Calculated properties

crystal, space group, system, method, remark, ΔHf [eV atom⁻¹], experiment
Ti2FeCo, P4/mmm, -, PBE, -, -0.41, -
ordered TiSi0.5Ge0.5, P-6m2, -, PBEsol, -, -0.44, -
schiavinatoite (BNbO4), -, -, SCAN, doubtful: it includes the strain energy of another functional's geometry, -2.89, -
CaCuPt4, Cmmm, -, revPBE, -, -0.49, -
ordered W0.5Mo0.5SeTe, P-6m2, -, PBEsol, doubtful: it includes the strain energy of another functional's geometry, -0.42, -
ordered Ta0.5Nb0.5As, Cm, -, r2SCAN, -, -0.71, -
ordered AgCoAl0.5Ga0.5O3, Pmm2, -, PBE, not the ground state, -1.08, -
SnGeO4, I41/a, -, SevenNet-0+D3(BJ) (machine-learned potential), -, -1.69, -
Lu2Co3Ru3B4, Cmmm, -, PBEsol, -, -0.49, -
h-MgO, P63/mmc, -, PBE, -, -2.69, "MgO (NaCl type, Fm-3m): formation enthalpy -601.7 kJ/mol (298 K)"
ordered Sb2Se1.5S1.5, P2/m, "isolated sheet, 1-layer-thick film", optB88-vdW, -, -0.29, -
NbMoSn2S5Se3, Cm, -, rev-vdW-DF2, -, -0.58, -
ordered Hf0.75Ti0.25O2, Immm, -, SevenNet-l3i5 (machine-learned potential), -, -3.39, -
ordered MoS1.5Se0.5, Pmn2_1, "isolated sheet, 1-layer-thick film", MACE-MPA-0 (machine-learned potential), doubtful: it includes the strain energy of another functional's geometry, -0.81, -
cubic GaAs, -, -, SevenNet-l3i5 (machine-learned potential), -, -0.35, formation enthalpy -17 kcal/mol (298 K)
Mg2CdSe2S, Cmc21, -, r2SCAN, -, -1.27, -
SiGe2N4, Imma, -, MS2, doubtful: it includes the strain energy of another functional's geometry, -0.35, -
PbSi3Ge4, P-43m, -, PBE, -, 0.15, -
ordered Hf0.5Ti0.5O2, P-42_1m, -, PBEsol, -, -3.35, "HfTiO4 (orthorhombic alpha-PbO2 type, disordered, Pbcn): formation enthalpy -2034 kJ/mol (powder, 298 K, oxide-melt solution calorimetry with tabulated oxide enthalpies)"
ordered Li3SbSe2.5S0.5, P1, -, PET-OMat-S (machine-learned potential), -, -0.88, -
ordered Cd0.75Zn0.25Te, P-43m, -, PBEsol, -, -0.30, -
ordered Zr0.2Ti0.8N, Immm, -, PBE, -, -1.70, -
Bi4Sb2Te9, -, isolated sheet, PBEsol, -, -0.15, -
Sr2PbO4-type Cd2SnO4, -, -, PBE+D3(BJ), doubtful: it includes the strain energy of another functional's geometry, -1.40, -